compound  symmetry  system  theory  result  experimental value
Fe2ZnGa5  Pnnm  -  r2SCAN  formation energy -0.06 eV/atom  -
InAl2P3  P61  -  HSE06  total magnetic moment per atom 0.00 μB per atom  -
Li4CuFe3O8  R-3m  -  r²SCAN+U  theoretical minimum direct energy gap 0.78 eV  -
K3W2Mo2O12  P4/mmm  -  r2SCAN  average volume per atom 12.4 Å^3/atom  -
K3PbF7  Cm  -  HSE06  theoretical bandgap energy 4.92 eV  -
RbCrTe  P4/nmm  -  r²SCAN+rVV10  average volume per atom 31.0 Å^3/atom  -
La4C2I5  Immm  -  r²SCAN+rVV10  formation energy -1.37 eV/atom  -
CaMgSi  P63/mmc  -  r2SCAN  theoretical bandgap energy 0.00 eV  CaMgSi (Pnma): band gap 0.26 eV (photoemission)
γ-LiFeO2  I41/amd  -  r²SCAN+U  theoretical minimum direct energy gap 2.58 eV  -
delta-AlO(OH)  Pmn21  -  r2SCAN  total magnetic moment per atom 0.00 μB per atom  -
L21 Fe2CrGa  Fm-3m  -  PBEsol  ρ_calc 8.78 g/cm3; DOS(EF) 0.94 per eV per atom  -
MnNiP  P-62m  -  PBE  total magnetic moment per atom 0.00 μB per atom  -
Sr4SiI4  C2/m  -  r²SCAN+rVV10  theoretical bandgap energy 0.64 eV  -
CrRh2Te4  C2/m  -  r2SCAN  total magnetic moment per atom 0.00 μB per atom  -
TlCrF3  P3121  -  r²SCAN+U+rVV10  energy of the lowest non-ferromagnetic order relative to the ferromagnetic state 13 meV per magnetic atom  -
TiMnPt  Pnma  -  r2SCAN  ρ_calc 10.79 g/cm3; E_hull (compound itself excluded from the hull) 47 meV per atom; cohesive energy 5.19 eV/atom; DOS(EF) 0.63 per eV per atom  -
Sc2Hf5O13  P1  -  r2SCAN  ρ_calc 8.77 g/cm3; cohesive energy 7.62 eV/atom  -
LiVRe2O6  R3  -  r²SCAN+U  site magnetic moment (max.) 1.64 Bohr magnetons; saturation magnetization 0.23 T  -
CuSnF6  P-1  -  PBE  site magnetic moment (max.) 0.75 Bohr magnetons; saturation magnetization 0.10 T; energy of the lowest non-ferromagnetic order relative to the ferromagnetic state 1 meV per magnetic atom  -
RbKPb2S3  P-1  -  HSE06  theoretical bandgap energy 2.28 eV  -
Fe3V2O8  C2/m  -  r2SCAN  volume increase of the magnetic state relative to the nonmagnetic state 11.12 %; magnetic deformation parameter (ΣM) 2.15 %  -
CuScS2  P1  spin polarisation off  r2SCAN  average volume per atom 18.3 Å^3/atom  CuScS2 (P3m1): volume 18.40 Å³/atom (diffraction)
NpOS  P4/nmm  -  r2SCAN  average volume per atom 16.4 Å^3/atom  volume 16.23 Å³/atom (diffraction)
KAu2I3  C2/m  -  r²SCAN+rVV10  formation energy -0.53 eV/atom  -